Calculated properties

According to HSE, the sodium copper telluride Na2CuTe2 (space group Cmce) has a calculated direct gap Eg^dir of 1.46 eV.

According to r2SCAN+rVV10, Cs4BaBr6 (space group R-3c) has a calculated direct gap Eg^dir of 4.92 eV.

According to GGA-PBE, the thallium samarium sulfide TlSmS2 (space group R-3m) (remark: 4f levels left out) has a calculated direct gap Eg^dir of 2.38 eV.

At the HSEsol level, Tl2GeSe3 (space group P-1) shows a calculated direct gap Eg^dir of 1.78 eV, a mass density of 6.88 g/cm³ and an energy above the lowest-energy combination of other phases of -3 meV atom⁻¹. Experiment gives it a band gap of 1.7 eV (triclinic) and a density of 6.81 g/cm³ (triclinic, X-ray density).

According to HSE, the Sr-Ca-Mg-Sn compound SrCa2MgSn2 (space group I-42d) has a calculated direct gap Eg^dir of 1.15 eV.

At the HSE level, the cesium yttrium gallium bromide Cs2YGaBr6 (space group Fm-3m) shows a calculated direct gap Eg^dir of 3.79 eV.

According to HSE, TlFeO2 (space group I-42d) has a calculated direct gap Eg^dir of 3.30 eV.

At the HSE level, ordered Rb0.5Na0.5O (space group P63/mmc) shows a calculated direct gap Eg^dir of 3.25 eV.

According to HSE, the thorium zirconium chloride ThZrCl8 (space group I-4) has a calculated direct gap Eg^dir of 4.09 eV.

According to HSEsol, rock-salt SrO has a calculated direct gap Eg^dir of 4.75 eV, a mass density of 5.18 g/cm³ and an energy above the lowest-energy combination of other phases of -803 meV atom⁻¹. Experiment gives it a smallest direct gap of 5.79 eV (at X, at an unstated temperature, by optical measurements, on a single crystal) and a density of 5.04 g/cm³.

At the HSE level, AgHgSI (space group Pmma) shows a calculated direct gap Eg^dir of 2.41 eV.

According to r2SCAN+rVV10, the cesium nickel chromium chloride CsNiCrCl6 (space group Cmc21) has a calculated direct gap Eg^dir of 1.30 eV.

According to HSE, the calcium bismuth fluoride Ca2BiF7 (space group Fmm2) has a calculated direct gap Eg^dir of 7.02 eV, a mass density of 5.11 g/cm³ and an energy above the lowest-energy combination of other phases of 38 meV atom⁻¹.

According to HSE, the barium tantalum oxide BaTa2O6 (space group P4/mmm) has a calculated direct gap Eg^dir of 4.02 eV. Experiment gives BaTa2O6 (tetragonal, P4/mbm) a band gap of 3.8 eV.

According to HSE, V4AsCl5 (space group C2/m) has a calculated direct gap Eg^dir of 2.88 eV.

According to GGA-PBE, the beryllium niobium oxide BeNb2O4 (space group Pmc21) has a calculated direct gap Eg^dir of 1.08 eV.

According to HSE, Ta2O3Cl3 (space group P4/mmm) has a calculated direct gap Eg^dir of 1.87 eV.

According to HSE, defect chalcopyrite ZnGa2S4 (space group I-4) has a calculated direct gap Eg^dir of 3.46 eV.

According to r2SCANh, TlFe(CO3)2 (space group R-3) has a calculated direct gap Eg^dir of 2.96 eV and a mass density of 4.90 g/cm³.

According to HSE, the rubidium samarium scandium telluride Rb2SmScTe4 (space group R-3m) (remark: 4f levels left out) has a calculated direct gap Eg^dir of 2.27 eV.

According to HSE, the cesium indium tin bromide CsInSn2Br6 (space group Pmn21) has a calculated direct gap Eg^dir of 2.55 eV.

At the HSEsol level, KBS2 (space group I-42d) shows a calculated direct gap Eg^dir of 3.91 eV, a mass density of 2.60 g/cm³ and an energy above the lowest-energy combination of other phases of 171 meV atom⁻¹.

At the HSE level, Na2CuPS4 (space group I-42m) shows a calculated direct gap Eg^dir of 2.44 eV.

At the HSE level, the lithium platinum sulfide Li2PtS2 (space group Immm) shows a calculated direct gap Eg^dir of 2.62 eV.